formula; space group; functional; refractive index; birefringence; experimental value
chalcopyrite copper aluminum sulfide; I4̄2d; r2SCAN, of the electrons alone, at long wavelengths; 2.449; 0.021; refractive index = 2.4 (chalcopyrite)
Rb₂NaBiF₆; Fm3̄m; r2SCAN, of the electrons alone, at long wavelengths; 1.500; 0.000; -
LiNbRhIn; F4̄3m; r2SCAN, of the electrons alone, at long wavelengths; 4.960; 0.000; -
trisodium vanadate; R3c; r2SCAN, of the electrons alone, at long wavelengths; 1.679; 0.012; -
lead(II) formate; Imm2; r2SCAN, of the electrons alone, at long wavelengths; 1.798; 0.323; -
CaGa2Te4; I422; r2SCAN, of the electrons alone, at long wavelengths; 2.994; 0.491; -
neodymium niobate; P2₁/c; r2SCAN, of the electrons alone, at long wavelengths; 2.207; 0.079; -
Cs2HfF6; Amm2; r2SCAN, of the electrons alone, at long wavelengths; 1.514; 0.019; -
CuZn2GaS4; I-42m; r2SCAN, of the electrons alone; 2.509; 0.027; -
KNa2BeF5; I4/mcm; r2SCAN, of the electrons alone, at long wavelengths; 1.380; 0.005; -
NaBiSe₂; C2/c; r2SCAN, of the electrons alone, at long wavelengths; 3.408; 0.782; -
AlSbTe; Pnma; r2SCAN, of the electrons alone; 3.090; 0.369; -
ordered Ga₀.₅Al₁.₅O₃; Pna2₁; r2SCAN, of the electrons alone, at long wavelengths; 1.796; 0.012; -
BaSrO2; R-3m; r2SCAN, of the electrons alone, at long wavelengths; 1.934; 0.002; -
lithium scandium bromide; C2/m; r2SCAN, of the electrons alone, at long wavelengths; 1.849; 0.079; -
NaMgF3; R3c; r2SCAN, of the electrons alone, at long wavelengths; 1.374; 0.001; "NaMgF3 (Pnma): refractive index = 1.364 (at 589 nm, 298 K, mean refractive index in sodium light); NaMgF3 (neighborite, Pnma): size of the birefringence = 0.003 (at 589 nm)"
RbTaB₂O₆; Pmn2₁; r2SCAN, of the electrons alone, at long wavelengths; 1.757; 0.022; -
SrO2; I4/mmm; r2SCAN, of the electrons alone, at long wavelengths; 1.761; 0.082; -
FrV3O6(TeO3)2; P63; r2SCAN, of the electrons alone, at long wavelengths; 2.139; 0.184; -
Nb₂BP₂O₁₀(PO₄); P1; r2SCAN, of the electrons alone, at long wavelengths; 1.703; 0.063; -
NaCdVO4; Cmcm; r2SCAN, of the electrons alone, at long wavelengths; 1.905; 0.060; -
Ca2Mg2ZrN4; R-3m; PBEsol, of the electrons alone, at long wavelengths; 2.773; 0.133; -
BaSrTi2O6; Cm; HSE06, of the electrons alone, at long wavelengths; 2.198; 0.072; Ba0.5Sr0.5TiO3 (alloy, Pm-3m): refractive index = 2.45 (film, at 470 nm, 298 K)
TlPSe₂S; Immm; r2SCAN, of the electrons alone, at long wavelengths; 2.513; 0.300; -